| Crystal | Space group | Case | Method | Remark | Result | observed |
|---|---|---|---|---|---|---|
| CuC$_{4}$N$_{2}$H$_{4}$Cl$_{2}$ | C2/m | under an applied pressure of 1.5 GPa | HSE06+D3(BJ) | - | volume per atom 11 Å³ per atom | CuC4N2H4Cl2 (C2/m) at ambient pressure: volume 11.66 Å³/atom (293 K, diffraction) |
| hcp elemental barium | P6$_{3}$/mmc | - | PET-OMAD-S (machine-learned potential) | - | elastic stiffness c44 4.79 GPa; Poisson's ratio ν$_{H}$ in the Hill approximation 0.230; longitudinal sound velocity v$_{l}$ (polycrystalline) 1.783 km/s; v$_{t}$ (polycrystal) 1.056 km/s; Debye temperature Θ$_{D}$ from the average sound velocity 89.76 K | Ba (Im-3m): transverse speed of sound 1.28 km/s, Debye temperature 110 K (approximate value); Ba (bcc, Im-3m): Poisson's ratio 0.28, longitudinal speed of sound 2080 m/s (293 K) |
| Al3InAsSb3 | Cm | - | PBEsol | doubtful | effective mass of electrons 0.15 m_e | - |
| MgGe$_{2}$Zn$_{2}$O$_{5}$ | R3m | - | r2SCAN | - | effective mass of electrons 0.83 m_e | - |
| aluminium antimonide (AlSb) | P6$_{3}$/mmc | biaxially strained by -1% in the (0001) plane | PBEsol | doubtful | E$_{strain}$ 0.519 meV atom⁻¹ | - |
| iron palladium (FePd) | I4$_{1}$/amd | biaxially strained by -0.5% in the (001) plane | HSE06 | - | volume per atom 14 Å³ per atom | - |
| MoIr$_{5}$ | Cmmm | - | MACE-MPA-0 (machine-learned potential) | without LO-TO splitting | ω$_{max}$(Γ) 182 cm^-1 | - |
| LaCuSb | P$\bar{6}$m2 | fixed LaPtSb cell | HSE06 | - | lowest optical phonon frequency at Γ (imaginary shown as negative) 65.68 cm^-1 | - |
| Si3C | P-4m2 | -0.8% biaxial strain in the (001) plane | PBEsol | - | phonon resistivity ρ$_{ph}$ perpendicular to c at T = 300 K 51.84 μΩ cm; phonon-induced electrical resistivity in the c direction at 300 K 97.66 μΩ cm; electron-phonon interaction constant lambda 0.359; electron MFP at 300 K 6.771 nm | - |
| Ta2Mn | I4/mmm | - | HSE06 | - | theoretical bandgap 0.0 eV | - |
| NbRhCu$_{4}$ | F$\bar{4}$3m | - | M06-SX | doubtful: the average over energy may be far from the value at the Fermi level itself, and can even change the other way | DOS near E$_{F}$ (about ±0.2 eV) 0.065 states/eV per atom | - |
| Mg$_{5}$S$_{3}$SeTe | Imm2 | [100], [010] shear strain component = +6.75% | CAM-B3LYP | - | theoretical min. direct gap 5.583 eV; E$_{strain}$ 5.022 meV atom⁻¹; shear stress τ 0.949 GPa | - |
| SrBa$_{3}$S$_{4}$ | R$\bar{3}$m | - | r2SCAN | without LO-TO splitting | ω$_{max}$(Γ) 253 cm^-1 | - |
| caesium hexafluoroosmate(V) (CsOsF$_{6}$) | R$\bar{3}$m | - | r2SCAN | without LO-TO splitting | ω$_{max}$(Γ) 676 cm^-1 | - |
| InAl4PAs4 | R3m | +3% biaxial strain in the (0001) plane | r2SCAN | without LO-TO splitting | ω$_{max}$(Γ) 430 cm^-1 | - |
| AgCuCdSiTe4 | I-4 | -1% biaxial strain in the (110) plane | HSE06 | - | theoretical min. direct gap 1.132 eV; E$_{strain}$ 1.540 meV atom⁻¹; direction-averaged in-plane stress σ$_{ip}$ (positive for tension) -0.827 GPa | - |
| SnHf$_{2}$SiO$_{8}$ | Immm | - | HSE06 | - | theoretical bandgap 3.8 eV | - |
| Al3NPAs | P3m1 | at 16 GPa | WC | - | volume per atom 15 Å³ per atom | - |
| CdI2-type hafnium(IV) selenide | - | -1.5% strain applied along the [11$\bar{2}$0] axis | r²SCAN+D3(BJ) | - | ⟨ε$_{⊥}$⟩ 0.273 % | - |
| LaFe$_{2}$SiP | I4mm | - | r2SCAN | - | DOS near E$_{F}$ (about ±0.2 eV) 0.531 states/eV per atom | - |
| strontium molybdate(VI) (SrMoO$_{4}$) | I4$_{1}$/amd | fixed BaMoO$_{4}$ cell | HSE06 | - | theoretical min. direct gap 5.429 eV | - |
| Ba$_{3}$In$_{2}$As$_{3}$P | C2 | under an applied pressure of 1 GPa | PET-OMat-S (machine-learned potential) | without LO-TO splitting | ω$_{max}$(Γ) 285 cm^-1 | - |
| BiSbOS$_{2}$ | Ima2 | - | rev-vdW-DF2 | - | direction-averaged hole mass m$_{h}$ (harmonic mean) 0.498 m_e | - |
| V$_{6}$Mo$_{3}$Al$_{2}$Zn | Immm | - | PBEsol | without LO-TO splitting | ω$_{max}$(Γ) 369 cm^-1 | - |